DFT results

Q: What does r2SCAN give for AgB5S8 in Imm2, No. 44?
A: The ΔE_f is -0.30 eV/atom.

Q: What does HSE06 give for Mg7S10Y2 in P-1, No. 2?
A: The decomposition energy ΔE_d (compound minus competing phases) is 37 meV/atom.

Task: estimate the r2SCAN result for Sc3RhC4 in Immm.
Answer: magnetization M 0.00 μB/atom

Task: estimate the r2SCAN result for Ba2O4Th in Cmce, No. 64.
Answer: magnetization M 0.00 μB/atom

Task: estimate the r2SCAN result for F6LuNa3 in P-31c, No. 163.
Answer: theoretical electronic band gap 6.60 eV

Q: What does r²SCAN+rVV10 give for Ti2Br3F3 in Amm2?
A: The maximum spin polarization of the current over all directions is 0.0 %, the maximum altermagnetic spin splitting is 0.00 eV, the average AM spin splitting is 0.000 eV and the E(lowest non-altermagnetic order) − E(lowest altermagnetic order) is -14.3 meV per magnetic atom.

Task: estimate the r2SCAN result for YMg2Ni9 in R-3m.
Answer: maximum local magnetic moment 0.45 μ_B, saturation magnetic polarisation J_s 0.24 T, abs((N_↑ − N_↓)/(N_↑ + N_↓)) at E_F 49 % and energy of the lowest non-ferromagnetic order relative to the ferromagnetic state 14 meV per magnetic atom

Q: What does r²SCAN+rVV10 give for CN2Zn in P3121, No. 152?
A: The theoretical density is 3.15 g/cm3, the decomposition energy ΔE_d (compound minus competing phases) is 35 meV/atom and the atomisation energy per atom is 4.88 eV/atom.

Q: What does r2SCAN give for Ba2CoO6Sb in I4/mmm, No. 139?
A: The theoretical density is 6.84 g/cm3 and the atomisation energy per atom is 5.04 eV/atom.

Q: What does HSE06 give for matlockite-type BaFI?
A: The B (HSE06) is 19 GPa, the G_HSE06 is 12 GPa and the HSE06 Young's modulus is 30 GPa.
In the lab, BaFI (P4/nmm) shows a bulk modulus of 36 GPa (powder, high-pressure X-ray diffraction).

Task: estimate the r2SCAN result for MnO4Re in P-1, No. 2.
Answer: maximum local magnetic moment 3.61 μ_B, saturation magnetic polarisation J_s 0.00 T, abs((N_↑ − N_↓)/(N_↑ + N_↓)) at E_F 0.0 % and energy of the lowest non-ferromagnetic order relative to the ferromagnetic state -92.5 meV per magnetic atom

Q: What does HSE06 give for HgIF in P4/nmm?
A: The theoretical smallest direct band-gap energy E_g,dir is 0.50 eV.

Q: What does HSE06 give for Ca2N2Zn in I4/mmm, No. 139?
A: The theoretical smallest direct band-gap energy E_g,dir is 1.94 eV, the theoretical density is 3.59 g/cm3 and the decomposition energy ΔE_d (compound minus competing phases) is -97 meV/atom.
Experimentally, it has a smallest direct gap of 1.9 eV (crystalline Ca2N2Zn, powder).

Task: estimate the r2SCAN result for F6Na2W in I4/mmm, No. 139.
Answer: theoretical density 4.49 g/cm3 and atomisation energy per atom 4.38 eV/atom

Task: estimate the r2SCAN result for Cu2MnSn2Ti in P3m1, No. 156.
Answer: theoretical density 7.48 g/cm3, decomposition energy ΔE_d (compound minus competing phases) 36 meV/atom, atomisation energy per atom 3.83 eV/atom and electronic DOS g(E_F) 0.30 per eV per atom

Q: What does r²SCAN+rVV10 give for CoO6SnSr2 in R-3, No. 148?
A: The theoretical density is 6.30 g/cm3 and the atomisation energy per atom is 5.19 eV/atom.

Task: estimate the r2SCAN result for B6HfScW2 in Amm2, No. 38.
Answer: theoretical electronic band gap 0.00 eV

Q: What does r2SCAN give for BaIr2Ga2 in I4/mmm?
A: The magnetization M is 0.00 μB/atom.

Q: What does r2SCAN give for NiPRe2 in I-4, No. 82?
A: The ΔE_f is -0.15 eV/atom.

Task: estimate the r2SCAN result for layered perovskite K2O7SrTa2.
Answer: ΔE_f -3.01 eV/atom

Q: What does PET-OMat, anharmonic (SCPH), on a structure that the potential relaxed and DFT didn't give for BaCu2AcO5 in P4/mmm (temperature: 300)?
A: The minimum static SCPH frequency in the supercell at 300 K with a machine-learning interatomic potential is -21 cm⁻¹, the lowest cell-doubling ω_static (SCPH, 300 K, MLIP) is -21 cm⁻¹, the anharmonicity metric σ_A (MLFF-based SCPH, T = 300 K) is 0.28 and the dynamical stabilization temperature (SCPH, machine-learned potential) is 400 K.

Task: estimate the r2SCAN result for Al2LaLuO6 in Imm2, No. 44.
Answer: theoretical electronic band gap 4.98 eV

Q: What does r²SCAN+rVV10 give for CuMnO3 in P-1, No. 2?
A: The ΔE_f is -1.56 eV/atom.

Task: estimate the PBE result for CrGeIrRu in F-43m, No. 216.
Answer: average volume per atom 13.9 Å^3/atom